r²SCAN run on Al2GaN4Sc in Cm, No. 8, -2% uniaxial strain along [001] finished: V/N = 12 Å³ per atom
GGA-PBEsol run on orthorhombic FeSe2, at 8 GPa finished: K0 = 176 GPa; vs experimental value: FeSe2 (marcasite-type orthorhombic, Pnnm) at ambient pressure: bulk modulus = 121.6 GPa (single crystal, 300 K, single-crystal X-ray microdiffraction in diamond anvil cell)
r²SCAN run on CrMnNb2 in Fm-3m, No. 225 (remark: doubtful: the reference from which the result counts may be unsound) finished: formation enthalpy = 0.1 eV/atom
GGA-PBEsol run on Pb4SSe2Te in P4/mmm, No. 123, +0.5% biaxial strain in the (001) plane finished: ΔE vs. the undeformed cell = 0.591 meV atom⁻¹, mean in-plane stress σ∥ (positive = tensile) = 0.638 GPa
r²SCAN run on CCa2CdIr in P4/mmm, No. 123 finished: density = 6.433 g/cm³, average nearest-neighbour interatomic distance = 2.446 Å, cell parameter a = 5.155 Å, unit-cell parameter c = 3.855 Å, mean distance between the cadmium site and the 22 closest atoms = 3.683 Å
r²SCAN run on ScSrTe3 in C2/m, No. 12 finished: me* = 0.79 m₀
r²SCAN run on BaClO2Y in P4mm, No. 99 (remark: without LO-TO splitting) finished: highest phonon wavenumber at q = 0 (without LO–TO splitting) = 435 cm^-1
LDA run on AlCuIr2 in P4mm, No. 99 finished: calculated band-gap energy = 0.0 eV